Calculated properties

Compound  Space group  Case  observed  Theory  Calculated direct gap Eg,dir [eV]
zinc-blende CdTe  F-43m  +1.6% uniaxial strain along [110]  unstrained CdTe (F-43m): band gap 1.47 eV (300 K)  PBEsol+D3  0.804
AlSb  F-43m  -  smallest direct gap 2.39 eV (zincblende, 0 K)  SCAN  1.834
half-Heusler TiNiSn  -  -  -  GW (G₀W₀@PBE)  1.604
rock salt NaCl  Fm-3m  at 2 GPa  NaCl (Fm-3m) at ambient pressure: band gap 9.0 eV  GW (G₀W₀@PBE)  8.387